We ran DFT-PBEsol on ordered Ge0.7Si0.3 (space group R3m) and found that its lattice constant a is 3.967 Å and its lattice constant c is 48.53 Å. We ran DFT-PBE on Zr2Fe2AsI (space group R3m) and found that its lattice constant a is 4.221 Å and its lattice constant c is 20.85 Å. When In substituting for Si (next to 4 Co) in CoNiSi4 (space group P4/nmm) (1 in 32) is calculated with DFT (LDA), the lattice constant a is 3.775 Å, the lattice constant c is 10.67 Å, the mean distance from the doped site to its 4 nearest neighbours is 2.459 Å and the change in volume per atom is 1.666 %. We ran DFT-PBE on NiLaSi (space group I41md) and found that its lattice constant a is 4.192 Å and its lattice constant c is 14.01 Å. Experimentally, NiLaSi (I41md) has a = 4.178, c = 14.066 Å (powder XRD). We ran DFT-PBE on D03-ordered triiron aluminide and found that its lattice constant a is 5.757 Å, its density is 6.770 g/cm³, its mean distance to the nearest neighbour is 2.493 Å and its shortest distance between two atoms is 2.493 Å. Experimentally, Fe3Al (Fm-3m) has a = 5.79 Å (cF16) and a density of 6.7 g/cm³. When ScGeSbTe4 (space group R3m) is calculated with rev-vdW-DF2, the lattice constant a is 4.188 Å, the lattice constant c is 41.18 Å, the density is 5.971 g/cm³, the mean distance to the nearest neighbour is 2.933 Å and the mean spacing of the layers is 13.73 Å. We ran DFT-PBE on AgLi4Cl5 (space group R-3m) and found that its lattice constant a is 3.692 Å and its lattice constant c is 46.10 Å. When antimony incorporated on the tin sublattice in SnHfSi2O8 (space group I-4m2) (1 in 4) is calculated with DFT-PBE, the lattice constant a is 6.630 Å, the lattice constant c is 6.063 Å, the mean distance from the doped site to its 8 nearest neighbours is 2.255 Å and the change in volume per atom is 0.803 %. When InGa2N3 (space group Fmm2) is calculated with rVV10 (remark: doubtful), the lattice constant a is 6.047 Å. We ran DFT-PBEsol on zinc at a substitutional site in face-centered cubic nickel (1 in 27) and found that its lattice constant a is 3.470 Å, its mean distance from the doped site to its 12 nearest neighbours is 2.467 Å and its change in volume per atom is 0.704 %. We ran DFT-PBEsol on AlIn3N3Sb (space group Pmm2) and found that its lattice constant a is 3.646 Å, its lattice constant b is 7.272 Å and its lattice constant c is 5.380 Å. We ran DFT-PBE on Ga substituting for Zn in ZnCd3O4 (space group P-43m) (1 in 4) and found that its lattice constant a is 5.000 Å, its mean distance from the doped site to its 4 nearest neighbours is 1.900 Å and its change in volume per atom is 0.036 %. We ran DFT-PBEsol on oxygen incorporated on the nitrogen sublattice (site 2 of 4) in Zr5HfN6 (space group P2/m) (1 in 12) and found that its lattice constant a is 5.570 Å, its lattice constant b is 3.213 Å, its lattice constant c is 7.869 Å, its mean distance from the doped site to its 6 nearest neighbours is 2.328 Å and its change in volume per atom is 0.065 %. We ran DFT-r2SCAN on Pt2Pd2GeSi3 (space group Pm) and found that its lattice constant a is 5.626 Å, its lattice constant b is 3.583 Å, its lattice constant c is 6.066 Å and its β of the conventional cell is 90.31 °. We ran rev-vdW-DF2 on Cr substituting for W in WMoS3Se (space group P3m1) (1 in 4) (remark: doubtful) and found that its lattice constant a is 3.188 Å, its lattice constant c is 12.50 Å, its mean distance from the doped site to its 6 nearest neighbours is 2.346 Å and its change in volume per atom is -1.191 %. When chlorine incorporated on the selenium sublattice in WSeTe (space group P63mc) (1 in 8) is calculated with rVV10, the lattice constant a is 3.461 Å, the lattice constant c is 13.70 Å, the mean distance from the doped site to its 3 nearest neighbours is 2.579 Å and the change in volume per atom is -0.584 %. We ran DFT-PBE on a (11-20) film of TaC (tantalum monocarbide) (about 8 Å thick) and found that its lattice constant a is 2.878 Å, its lattice constant b is 5.291 Å, its mean distance to the nearest neighbour is 2.155 Å and its height between the outermost atoms is 5.852 Å. When ScCuAsCl (space group R3m) is calculated with PBE+D3(BJ), the lattice constant a is 3.840 Å, the lattice constant c is 20.77 Å, the density is 4.110 g/cm³, the mean distance to the nearest neighbour is 2.456 Å and the mean spacing of the layers is 6.924 Å. When bismuth incorporated on the tellurium sublattice in ZnTe (zinc telluride) (space group P6422) (1 in 12) is calculated with DFT-PBEsol, the lattice constant a is 4.276 Å, the lattice constant c is 9.498 Å, the mean distance from the doped site to its 4 nearest neighbours is 2.658 Å and the change in volume per atom is 0.517 %. When Pt3NiSi4 (space group P21/m) is calculated with DFT-r2SCAN, the lattice constant a is 5.480 Å, the lattice constant b is 3.533 Å, the lattice constant c is 11.81 Å and the β of the conventional cell is 90.22 °. We ran DFT-PBEsol on lithium incorporated on the magnesium sublattice (site 1 of 2) in ordered Mg0.25Zn0.75O (space group P3m1) (16.7% Li) and found that its lattice constant a is 3.239 Å, its lattice constant c is 20.74 Å, its mean distance from the doped site to its 4 nearest neighbours is 1.979 Å and its change in volume per atom is -0.659 %. We ran DFT-r2SCAN on CsSbP2O8 (space group P-3) and found that its lattice constant a is 4.846 Å and its lattice constant c is 9.242 Å. When it is measured, a = 4.825, c = 9.226 Å (293 K, diffraction). We ran DFT-PBE on Bi3As5 (space group R3m) and found that its lattice constant a is 8.292 Å. We ran DFT-PBE on Se17Cl (space group C2) and found that its lattice constant a is 7.828 Å, its lattice constant b is 13.39 Å and its lattice constant c is 10.30 Å.